PBE predicts that hexagonal holmium manganite (P6₃cm, #185) (remark: 4f moments left out) has a spin moment of Mn of 3.05 μB. In the lab, it shows an ordered moment of 3.5 μB (hexagonal, for Mn, 4.2 K).
SCAN gives rock-salt manganese(II) oxide a volume of 11 Å³/atom. In experiments on it, the volume is 10.98 Å³/atom (diffraction).
PBEsol gives the lanthanum silver antimonide LaAgSb₂ (P4/nmm, #129) a lattice constant a of 4.379 Å and a lattice constant c of 10.650 Å. In the lab, LaAgSb2 (P4/nmm) shows a = 4.391, c = 10.848 Å (tetragonal ZrCuSi2-type, powder XRD).
PBE gives PtCu3 (Pm-3m) a formation energy of -0.1 eV/atom. In experiments on PtCu3 (Pm-3m), the formation enthalpy is -43.2 kJ/mol, or -0.112 eV per atom.
r²SCANh gives CuAlTe₂ (copper aluminum ditelluride) (I4̄2d, #122) (on the r2SCAN+rVV10 structure) a calculated least direct gap of 2.32 eV. Experimentally, it has a band gap of 2.06 eV.
rev-vdW-DF2 gives Pb₂Nb₂O₃(SeO₃)₄ (C2/c, #15) a formation energy of -1.6 eV/atom.
LDA gives Na₂In₂GeSe₆ (Cc, #9) a lattice constant a of 12.478 Å, a lattice constant b of 8.002 Å, a lattice constant c of 12.606 Å and a cell angle β of 109.29 degrees.
PBEsol predicts that CrF₂ (chromium(II) fluoride) (P2₁/c, #14) has a volume of 13 Å³/atom. In experiments on it, the volume is 12.96 Å³/atom (diffraction).
r²SCAN predicts that cubic Laves phase LaRu₂ has a formation energy of -0.1 eV/atom.
PBE0 predicts that sillenite-type Bi₁₂TiO₂₀ has a volume of 16 Å³/atom. As measured, it has a volume of 16.09 Å³/atom (293 K, diffraction).
vdW-DF-cx gives LaNiC₂ (lanthanum nickel carbide) (Amm2, #38) a volume of 14 Å³/atom.
LDA gives cubic barium fluoride an elastic constant C33 of 106 GPa, an elastic constant C44 of 29.1 GPa and an elastic constant C66 of 29.1 GPa. When it is measured, the C44 is 25.51 GPa (cubic, single crystal, 293 K).
MS2 gives matlockite-type barium fluorochloride (P4/nmm, #129) a lattice constant a of 4.401 Å and a lattice constant c of 7.217 Å. When BaClF (P4/nmm) is measured, a = 4.394 Å (PbFCl type).
r²SCAN predicts that KDP-type ammonium dihydrogen arsenate has a cohesive energy of 3.66 eV per atom.
AM05 predicts that CeB6 (Pm-3m) has a magnetic moment of 0.1 μB/atom.
PBEsol with its own U and V gives La₄FeSb₂S₁₀ (Pbcm, #57) (on the HSE06 structure) a spin moment of Fe of 3.40 μB.
PBE gives K₂EuGeSe₅ (P2₁/c, #14) (remark: it relaxed far from the starting structure; in its own antiferromagnetic order) a magnetic moment of 0.0 μB/atom.
r²SCAN with its own U and V predicts that T′-neodymium cuprate (on the r2SCAN+U structure) (remark: 4f moments left out) has a spin moment of Cu of 0.70 μB. Experimentally, it has an ordered moment of 0.46 μB (for Cu, neutron scattering).
AM05 gives zinc-blende manganese sulfide (remark: without LO-TO splitting) a highest zone-center phonon of 303 cm-1. In the lab, MnS (rock salt, Fm-3m) shows a highest zone-centre phonon of 185 cm⁻¹ (infrared reflectance).
HSE06 predicts that β-Bi₂Mo₂O₉ has an electronic permittivity of 4.48.
r²SCAN predicts that fluorite-type LuH2 (Fm-3m) has a cohesive energy of 3.76 eV per atom.
HSE06+D3 predicts that LiSrAl₃N₄ (strontium lithium nitridoaluminate) (P1̄, #2) has a calculated least direct gap of 4.44 eV.
vdW-DF3-opt2 predicts that Magnéli phase tetravanadium heptoxide has a lattice constant a of 5.505 Å, a lattice constant b of 6.756 Å, a lattice constant c of 6.999 Å, a cell angle α of 64.42 degrees, a cell angle β of 70.68 degrees and a cell angle γ of 75.20 degrees. Measurements on it find a = 5.504 Å (four-circle X-ray diffraction, on the paper's own axes).
revTPSS predicts that wulfenite (lead molybdate) (I4₁/a, #88) has a lattice constant a of 5.463 Å and a lattice constant c of 12.062 Å. When it is measured, a = 5.434, c = 12.107 Å (diffraction).